Computed values

C54 titanium disilicide (#70) by r2SCAN => volume per atom 14 A^3/atom; vs measured: volume 14.14 Å³/atom (diffraction)
orthorhombic ZrSnSe4 (#74) by PBEsol => electronic DOS in a window of about ±0.4 eV centered on the Fermi energy 0.292 states/eV per atom
LiAg7O4 (C2/m) by PBE+D3(BJ) => calculated band gap 0.5 eV
tetragonal GeBi2S2Te2 (#119), pressurized to 4 GPa by PBEsol => lattice constant a 5.778 Å, c lattice constant 10.62 Å, D_calc 7.587 g/cm^3, average nearest-neighbor distance 2.739 Å, shortest bond length from Te to its first coordination sphere 2.930 Å, largest Te–ligand distance in the first coordination shell 3.140 Å
monoclinic TiPdPt2Si3Ge (#6), under uniaxial strain of -0.75% in the [001] direction by PBEsol => largest Pd–ligand distance in the first coordination shell 3.008 Å, mean transverse strain ε_trans 0.295 %
La4CuAlO8 (C2/m) by PBEsol => E_f -3.0 eV atom⁻¹
trigonal MnVAsSb (#156), pressurized to 2 GPa by PBEsol => lattice constant a 3.602 Å, c lattice constant 5.937 Å, D_calc 7.533 g/cm^3, average nearest-neighbor distance 2.500 Å
orthorhombic Mg3B2S6 (#58) by PBE+D3 => calculated band gap 1.7 eV